Formula; Space group; Case; Functional; Result; observed
MgPtIn; I4mm; -; r²SCAN; volume 17.9 Å³ per atom; -
Sc₆BSe₅; C2/m; phosphorus at the selenium position (site 3 of 3), sublattice concentration 1/15; r²SCAN; density of states within about 0.4 eV of the Fermi level 0.400 states/eV per atom; -
KInTe2; I-42d; -; HSE06; volume 41.5 Å³ per atom; KInTe2 (I4/mcm): volume = 33.53 Å³/atom (diffraction)
Ag₂GaBO₄; I4̄; cadmium at the gallium position, sublattice concentration 1/5; PBEsol; "net spin moment of the cell 0.991 μB; largest spin moment on one atom 0.101 μB"; -